r2SCAN meta-GGA gives AuIn2 (Fm-3m) a calculated E_gap of 0.00 eV. Measurements on it find a band gap of 0 eV (a metal, no gap). r2SCAN meta-GGA predicts that Rb2PdBr2ClI (Amm2, #38) has a CBM effective mass of 0.89 mₑ. r2SCAN meta-GGA gives a neutral missing Cu atom (next to 3 Ag and 9 Cu) in Ag3Cu2Al3 (P3m1, #156) (supercell of 32 atoms) a DOS within ~0.4 eV of E_F of 0.278 states/eV per atom. GAM predicts that CrRh2 (10-10) (P63/mmc, #194) (film 4.6 angstroms in thickness) (remark: doubtful) has a DOS within ~0.2 eV of E_F of 1.359 states/eV per atom, a spin polarization P close to the Fermi level of 2.63 % and a largest atomic spin magnetic moment of 2.788 μB. PBEsol+SOC gives L12 Ni3Fe a DOS within ~0.4 eV of E_F of 0.892 states/eV per atom, a largest atomic spin magnetic moment of 2.833 μB and a max. abs. orbital moment on a single atom of 0.055 μB. Experimentally, Ni3Fe (Pm-3m) has an ordered moment of 2.99 μB (Cu3Au type, for Fe, ordered state). MACE-MPA-0 (machine-learned potential) predicts that BeHg2PbS4 (P-42m, #111) has a highest Γ-point phonon frequency of the simulation cell of 413.1 cm^-1. r2SCAN meta-GGA gives SrRh2Zn2 (Fmmm) a DOS within ~0.4 eV of E_F of 0.533 states/eV per atom. HSE06 hybrid DFT predicts that HgZn4Se3Te2 (C2, #5) has an a of 4.205 Å, a lattice constant b of 4.221 Å, a cell parameter along the c axis of 29.91 Å, a mass density of 5.969 g/cm³, an average nearest-neighbour interatomic distance of 2.544 Å and a mean bond length at the Hg site for 4-fold coordination of 2.730 Å. DFT (PBEsol) gives Sb substituting for Mg (site 3 of 3) in Mg3Cd2Zn3S8 (Pm, #6) (1 out of 6) (remark: doubtful) a net spin magnetic moment per cell of 0.333 μB and a largest atomic spin magnetic moment of 0.089 μB. DFT (PBEsol) gives BeCN2 (100) (I-4m2, #119) (film 5.9 angstroms in thickness) an IP of 6.07 eV. r2SCAN meta-GGA gives MoCr8 (101) (I4/mmm, #139) (film 10.8 angstroms in thickness) a DOS within ~0.2 eV of E_F of 0.850 states/eV per atom. HSE06 hybrid DFT gives Cu2Sn3 (0001) (R-3c, #167) (film 10.5 angstroms in thickness) a WF of 4.22 eV. DFT-LDA gives La8SnSb3Te4 (R-3m, #166) a DOS within ~0.4 eV of E_F of 0.375 states/eV per atom. HISS gives Cu3Al (11-20) (P3m1, #156) (film 6.6 angstroms in thickness) a calculated E_gap of 0.00 eV. MACE-MPA-0 (machine-learned potential) gives NbPtGe (P21/m) an atomic volume of 16.1 Å³ per atom. rVV10 predicts that Bi substituting for Se (site 5 of 5) in Hf4ZrS5Se5 (Cm, #8) (1 out of 10) has a ΔE_sub of 2.54 eV. DFT (PBEsol) predicts that a neutral missing O atom (site 3 of 4) in MgV3O4F4 (Pm, #6) (supercell of 24 atoms) has a net spin magnetic moment per cell of 12 μB and a largest atomic spin magnetic moment of 2.137 μB. HSE06 hybrid DFT predicts that a neutral missing Mg atom in ordered Mg0.5Hg0.5Se (Pmn21, #31) (relative to the pure elements, supercell of 32 atoms) (remark: doubtful: it includes the strain energy of another functional's geometry) has a ΔE_f of 5.69 eV. r2SCAN+rVV10 gives Ta2Mn (001) (I4/mmm, #139) (film 14.5 angstroms in thickness) a specific surface energy of 3.66 J m-2. HSE12s gives Au5Ag4 (I4/mmm, #139) a calculated E_gap of 0.00 eV. DFT-LDA gives CrPd6Sn (P4/mmm) a DOS within ~0.4 eV of E_F of 0.968 states/eV per atom, a spin polarization P close to the Fermi level of 46.17 % and a largest atomic spin magnetic moment of 2.819 μB. HSE12+SOC predicts that a (010)-oriented film of OsTe2 (t ≈ 13 Å, outermost Te atoms replaced with Se) has a conduction band minimum below the vacuum level of 4.43 eV. r2SCAN meta-GGA predicts that Rh8Co (110) (I4/mmm, #139) (film 11.3 angstroms in thickness) (remark: not the ground state) has a DOS within ~0.2 eV of E_F of 1.418 states/eV per atom, a spin polarization P close to the Fermi level of 0.57 % and a largest atomic spin magnetic moment of 2.289 μB. r2SCAN meta-GGA predicts that SrCu2Al3 (P6/mmm) (remark: doubtful) has a DOS within ~0.4 eV of E_F of 0.311 states/eV per atom. DFT (PBEsol) gives ZrTi2WN2 (010) (Amm2, #38) (film 10.4 angstroms in thickness) a DOS within ~0.2 eV of E_F of 0.769 states/eV per atom. r2SCAN meta-GGA predicts that a neutral missing Sc atom (next to 4 Pt and 4 Ru) in Sc3Ru2Pt (P-3m1, #164) (supercell of 36 atoms) has a mean outward relaxation of the nearest neighbours around the defect of 0.003 Å and a maximum host-atom displacement of 0.093 Å. PET-OMat-S (machine-learned potential) gives Mg3Y3PtCu2 (P-62m) an atomic volume of 21.5 Å³ per atom. HSE06 hybrid DFT predicts that a neutral Lu interstitial in Fr3LuF6 (I4/m) (30-atom cell, from the pure elements) (remark: doubtful: it includes the strain energy of another functional's geometry) has a ΔE_f of 4.74 eV. MACE-MPA-0 (machine-learned potential) gives PtPd4Se8 (R-3m) a bulk modulus K of 52 GPa. HSE06 hybrid DFT gives Ag2InGaTe4 (100) (I-42m, #121) (film 6.3 angstroms in thickness) a calculated E_gap of 1.58 eV. Experiment gives AgGa0.5In0.5Te2 (alloy, I-42d) a band gap of 1.16 eV (film, 295 K, optical absorption edge). HSE06 hybrid DFT predicts that Ba2LaFeO6 (Fm-3m, #225) (remark: not the ground state) has a G_VRH of 57.25 GPa, a Young's modulus (Voigt–Reuss–Hill average) of 150.2 GPa, a C11 of 252.1 GPa, a C12 of 73.37 GPa, a C44 of 42.17 GPa and a largest atomic spin magnetic moment of 2.906 μB. r2SCAN meta-GGA predicts that FeAl3 (001) (P42/mnm, #136) (film 9.4 angstroms in thickness) has an average nearest-neighbour interatomic distance of 2.327 Å, a distance between the top and bottom atomic planes of the slab of 8.847 Å and a minimum distance between any two atoms of 2.299 Å.